Computed values

Experiment gives GaLuO3 (phase not stated) a density of 8.8 g/cm³. Within r2SCANh, perovskite GaLuO<sub>3</sub> is found to have a calculated minimum vertical gap between the valence and conduction bands of 5.71 eV, a calculated fundamental gap including spin–orbit effects of 5.68 eV, a volumetric mass density of 9.18 g/cm³ and an E<sub>hull</sub> (compound itself excluded from the hull) of 34 meV/atom.
CaMg<sub>2</sub>Sb<sub>2</sub> (P-3m1, #164) was studied in HSE06, where its calculated minimum vertical gap between the valence and conduction bands equals 2.06 eV.
MnS<sub>4</sub>Zn<sub>3</sub> (I-42m, #121) was studied in HSE06, where its calculated minimum vertical gap between the valence and conduction bands equals 3.32 eV.
Measurements on AgGaS2 (I-42d) find a band gap of 2.6 eV, a band gap of 2.7 eV (chalcopyrite, 298 K) and a density of 4.72 g/cm³ (chalcopyrite, X-ray). Within r2SCANh, chalcopyrite AgGaS2 (I-42d) is found to have a calculated minimum vertical gap between the valence and conduction bands of 2.26 eV, a calculated fundamental gap including spin–orbit effects of 2.25 eV, a volumetric mass density of 4.67 g/cm³ and an E<sub>hull</sub> (compound itself excluded from the hull) of -77 meV/atom.
In experiments on LaAlO3 (perovskite), the band gap is 5.6 eV (d-state bandgap). In experiments on LaAlO3 (perovskite, R-3c), the band gap is 5.6 eV and the density is 6.532 g/cm³ (from unit-cell volume). Within r2SCANh, cubic LaAlO3 (Pm-3m) is found to have a calculated minimum vertical gap between the valence and conduction bands of 4.92 eV, a calculated fundamental gap including spin–orbit effects of 4.78 eV, a volumetric mass density of 6.58 g/cm³ and an E<sub>hull</sub> (compound itself excluded from the hull) of -71 meV/atom.
CdCu<sub>2</sub>Se<sub>3</sub>SnTe (Cm, #8) was studied in HSE06, where its calculated minimum vertical gap between the valence and conduction bands equals 0.58 eV.
Within HSE06, Bi<sub>2</sub>Ca<sub>4</sub>O<sub>9</sub> (P-3c1, #165) is found to have a calculated minimum vertical gap between the valence and conduction bands of 3.25 eV.
Experiment gives Ga3In2O12Y3 (Ia-3d) a band gap of 4.96 eV (powder, Cr3+-doped phosphor host). Ga<sub>3</sub>In<sub>2</sub>O<sub>12</sub>Y<sub>3</sub> garnet was studied in r²SCAN, where its calculated minimum vertical gap between the valence and conduction bands equals 3.53 eV.
CuGaTe<sub>4</sub>Zn<sub>2</sub> (I-42m, #121) was studied in HSE06, where its calculated minimum vertical gap between the valence and conduction bands equals 1.77 eV.
When LaOI (P4/nmm) is measured, the band gap is 4.82 eV (powder, diffuse reflectance) and the optical gap is 4.82 eV (powder, diffuse reflectance edge). Within HSE06+D3, LaOI (P4/nmm) is found to have a calculated minimum vertical gap between the valence and conduction bands of 4.41 eV, a calculated fundamental gap including spin–orbit effects of 4.04 eV, a volumetric mass density of 6.33 g/cm³ and an E<sub>hull</sub> (compound itself excluded from the hull) of -182 meV/atom.
AlO<sub>6</sub>Y<sub>3</sub> (Cmc2<sub>1</sub>, #36) was studied in HSE06, where its calculated minimum vertical gap between the valence and conduction bands equals 6.22 eV and its calculated fundamental gap including spin–orbit effects equals 6.07 eV.
Li3BiO4 (P2/c) was studied in HSE06, where its calculated minimum vertical gap between the valence and conduction bands equals 3.30 eV.
Within HSE06+D3, AgGaTe<sub>3</sub>Zn (Cm, #8) is found to have a calculated minimum vertical gap between the valence and conduction bands of 1.07 eV, a calculated fundamental gap including spin–orbit effects of 0.92 eV, a volumetric mass density of 6.04 g/cm³ and an E<sub>hull</sub> (compound itself excluded from the hull) of 18 meV/atom.
H<sub>4</sub>S<sub>5</sub>Sr<sub>3</sub> (P-3m1, #164) was studied in HSE06, where its calculated minimum vertical gap between the valence and conduction bands equals 4.54 eV and its calculated fundamental gap including spin–orbit effects equals 4.09 eV.
When BeSO4 (I-4) is measured, the density is 2.44 g/cm³ (α, tetragonal). BeSO4 (I-4) was studied in r2SCANh, where its calculated minimum vertical gap between the valence and conduction bands equals 9.10 eV, its volumetric mass density equals 2.51 g/cm³ and its E<sub>hull</sub> (compound itself excluded from the hull) equals -192 meV/atom.
Cd<sub>2</sub>PSb<sub>3</sub>Sn<sub>2</sub> (C2, #5) was studied in HSE06, where its calculated minimum vertical gap between the valence and conduction bands equals 0.35 eV and its calculated fundamental gap including spin–orbit effects equals 0.21 eV.
BiLi<sub>5</sub>S<sub>4</sub> (Immm, #71) was studied in HSE06, where its calculated minimum vertical gap between the valence and conduction bands equals 2.69 eV.
orthorhombic distrontium silicide was studied in HSE06, where its calculated minimum vertical gap between the valence and conduction bands equals 0.79 eV and its calculated fundamental gap including spin–orbit effects equals 0.79 eV.
Within HSE06, ordered AlAs<sub>0.5</sub>P<sub>0.5</sub> (P-4m2, #115) is found to have a calculated minimum vertical gap between the valence and conduction bands of 2.13 eV, a volumetric mass density of 3.06 g/cm³ and an E<sub>hull</sub> (compound itself excluded from the hull) of 8 meV/atom.
CuC<sub>3</sub>N<sub>3</sub>H<sub>5</sub>SBr (P2<sub>1</sub>/c, #14) was studied in HSE06, where its calculated minimum vertical gap between the valence and conduction bands equals 3.67 eV and its calculated fundamental gap including spin–orbit effects equals 3.62 eV.
Within HSE06, Al<sub>3</sub>CuSb<sub>2</sub>Se<sub>2</sub> (P-4m2, #115) is found to have a calculated minimum vertical gap between the valence and conduction bands of 1.34 eV, a calculated fundamental gap including spin–orbit effects of 1.17 eV, a volumetric mass density of 4.44 g/cm³ and an E<sub>hull</sub> (compound itself excluded from the hull) of 59 meV/atom.
In experiments on MgTe (F-43m), the band gap is 3.5 eV (quoted in the Experimental column of Table 1). In experiments on MgTe (phase not stated), the band gap is 3.49 eV and the density is 3.86 g/cm³ (hexagonal). Within HSEsol, NiAs-type magnesium telluride is found to have a calculated minimum vertical gap between the valence and conduction bands of 2.83 eV, a calculated fundamental gap including spin–orbit effects of 1.23 eV and a volumetric mass density of 4.93 g/cm³.
Experimentally, LiVO3 (C2/c) has a band gap of 3.1 eV (powder, 295 K, diffuse reflectance). Within HSE06, lithium metavanadate (LiVO<sub>3</sub>) (R-3, #148) is found to have a calculated minimum vertical gap between the valence and conduction bands of 4.10 eV.
Within HSE06, ordered InAs<sub>0.25</sub>P<sub>0.75</sub> (Amm2, #38) is found to have a calculated minimum vertical gap between the valence and conduction bands of 1.05 eV, a calculated fundamental gap including spin–orbit effects of 0.99 eV, a volumetric mass density of 4.94 g/cm³ and an E<sub>hull</sub> (compound itself excluded from the hull) of 6 meV/atom.
Al<sub>2</sub>MoO<sub>6</sub> (P4<sub>2</sub>/mnm, #136) was studied in HSE06, where its calculated minimum vertical gap between the valence and conduction bands equals 2.21 eV.
Within HSE06, I<sub>8</sub>Na<sub>2</sub>Sr<sub>3</sub> (C2/m, #12) is found to have a calculated minimum vertical gap between the valence and conduction bands of 4.80 eV.
Within r2SCAN+U, Fe<sub>2</sub>O<sub>6</sub>W (P4<sub>2</sub>/mnm, #136) is found to have a calculated minimum vertical gap between the valence and conduction bands of 2.34 eV and a calculated fundamental gap including spin–orbit effects of 2.28 eV.
In the lab, SnSe2 (CdI2 type, P-3m1) shows a smallest direct gap of 1.62 eV (single crystal, 300 K, forbidden direct transitions, optical absorption edge). 18R-tin diselenide was studied in HSE06, where its calculated minimum vertical gap between the valence and conduction bands equals 1.54 eV.
NiO<sub>6</sub>Si<sub>2</sub>Zn (C2/c, #15) was studied in HSE06, where its calculated minimum vertical gap between the valence and conduction bands equals 5.27 eV.
As measured, AlF3 (R-3c) has a band gap of 11.0 eV (approximate value). ReO3-type aluminum fluoride was studied in HSE06, where its calculated minimum vertical gap between the valence and conduction bands equals 10.95 eV.
Within HSE06, KPt<sub>2</sub>Se<sub>3</sub> (R-3m, #166) is found to have a calculated minimum vertical gap between the valence and conduction bands of 1.57 eV.
Rb2TeS4 (P21/c) was studied in HSE06, where its calculated minimum vertical gap between the valence and conduction bands equals 2.57 eV, its calculated fundamental gap including spin–orbit effects equals 2.54 eV, its volumetric mass density equals 2.83 g/cm³ and its E<sub>hull</sub> (compound itself excluded from the hull) equals 71 meV/atom.